DFT results

At the OFR2 level, Cl substituting for N (site 2 of 2) in Nb4Cr4CN3 in Amm2 (1 in 6) shows a density of states within about 0.4 eV of the Fermi level of 0.434 states/eV per atom.
At the r2SCAN meta-GGA level, a neutral missing Mo atom (site 2 of 2) in HfMo$_2$N$_3$ in P6$_3$22 (supercell of 36 atoms) shows a mean outward shift of the defect site's first shell of neighbours of 0.059 Å and a largest shift of a host atom of 0.233 Å.
At the HSE06+D3(BJ) level, Te substituting for Br (site 3 of 3) in Sc$_2$H$_2$ClBr$_3$ in P3m1 (1/12 substitution) (remark: doubtful: it includes the strain energy of another functional's geometry) shows a substitution energy of 3.06 eV.
At the HSE06 hybrid DFT level, As substituting for O (next to 1 Sn and 2 Ti) in Sn$_2$TiO$_4$ in P4$_2$/mbc (1/16 substitution) (remark: doubtful: a hybrid seldom loses a moment, so this one has probably kept a false state from its start) shows a theoretical widest gap near the Fermi level of 0.887 eV, a theoretical gap between filled and empty levels of 0.000 eV, a net spin moment of the cell of 0.000 μB and a largest spin moment on one atom of 0.000 μB. In experiments on Sn2TiO4 (P42/mbc), the optical gap is 1.5 eV (roughly, the onset of the photovoltage, at an unstated temperature, by surface photovoltage spectroscopy, on a powder).
At the SevenNet-0 (machine-learned potential) level, a neutral F vacancy in Cs2NaTiF6 in Fm-3m (30-atom cell, from the pure elements) shows a formation energy of 5.69 eV.
According to HSE12, the (110) surface of V3Mo2Rh in P4/mmm (8.6 Å film) (remark: doubtful: it includes the strain energy of another functional's geometry) has a surface energy of 2.96 J/m².
According to r2SCAN meta-GGA, Ir substituting for Ga in GaAs (1/16 substitution) has a net spin moment of the cell of 2 μB and a largest spin moment on one atom of 0.851 μB.
According to r2SCAN meta-GGA, a neutral Pt antisite on the Au site in PtAu$_2$ in I4/mmm (in the platinum-rich limit, using a cell of 27 atoms) has a formation energy of 0.11 eV.
At the r2SCAN meta-GGA level, a neutral missing Al atom in TiFe$_3$Al$_2$ in P4/mmm (supercell of 24 atoms) shows a density of states within about 0.4 eV of the Fermi level of 0.594 states/eV per atom, a spin polarisation near the Fermi level of -42.00 %, a net spin moment of the cell of 12.35 μB and a largest spin moment on one atom of 2.394 μB.
At the r2SCAN meta-GGA level, a neutral native Ba interstitial in Ba$_2$Mg$_3$AlGe$_4$ in P-4m2 (30-atom supercell, elemental reference states) shows a formation energy of 3.71 eV.
According to DFT (PBEsol), a (100) slab of ordered PbSe$_{0.5}$Te$_{0.5}$ in Pmn2$_1$ (d$_{slab}$ = 6.8 Å) has a theoretical band gap of 0.45 eV. Measurements on bulk PbSe0.5Te0.5 (alloy, Fm-3m) find a band gap of 0.3 eV (300 K, optical gap).
According to PET-OMat-S (machine-learned potential), a neutral missing Ga atom (site 4 of 4) in Ga$_7$As$_6$Sb in I-4m2 (28-atom supercell, elemental reference states) has a formation energy of 3.01 eV.
At the r2SCAN meta-GGA level, a (110) slab of MnFe$_2$PdNi$_2$ in P4/mmm (d$_{slab}$ = 5.5 Å) shows a work function of 4.51 eV.
According to r²SCAN+D3(BJ)-ATM, the (100) surface of MgZrN2 in Pnma (9.6 Å film) has a surface energy of 1.71 J/m².
At the r²SCAN+rVV10 level, a neutral missing B atom in BaAg$_2$BSe$_4$ in I-42m (supercell of 32 atoms) shows a density of states within about 0.4 eV of the Fermi level of 0.396 states/eV per atom.
At the HSE06 hybrid DFT level, a (11-20) slab of CaZnGe in P6$_3$/mmc (d$_{slab}$ = 4.2 Å) shows a theoretical band gap of 0.27 eV.
According to HSE06 hybrid DFT, the (110) surface of Sc5Co4Sn in P4/mmm (8.7 Å film) has a theoretical band gap of 0.00 eV.
At the vdW-DF2 level, HfTiCu in I4mm shows a theoretical band gap of 0.00 eV.
At the HSE06 hybrid DFT level, the (010) surface of Ba3Zn4Ge2 in C2/m (6.6 Å film) (remark: doubtful: it includes the strain energy of another functional's geometry) shows a surface energy of 0.69 J/m².
At the r²SCAN-L level, a (010) slab of In$_2$AlSb$_3$ in Pmmn (d$_{slab}$ = 11.7 Å) shows a work function of 4.11 eV.
At the HSE06 hybrid DFT level, a (11-20) slab of MgYAu$_4$Zn$_2$ in R-3m (d$_{slab}$ = 4.5 Å) (remark: doubtful: it includes the strain energy of another functional's geometry) shows a surface energy of 0.95 J/m².
At the HISS level, Mg6GaSn in P4/mmm shows a density of states within about 0.4 eV of the Fermi level of 0.309 states/eV per atom.
At the HSE06 hybrid DFT level, Te substituting for Sn (3-fold site) in Sn3O4 in P21/c (1 in 12) (remark: doubtful: it includes the strain energy of another functional's geometry) shows a substitution energy of 2.97 eV.
According to PBEsol+DMFT, Cl substituting for F in HfVF6 in Fm-3m (16.7% Cl) has a largest lasting moment of a d shell in the paramagnet of 2.963 μB and a largest instantaneous moment of a d shell of 2.998 μB.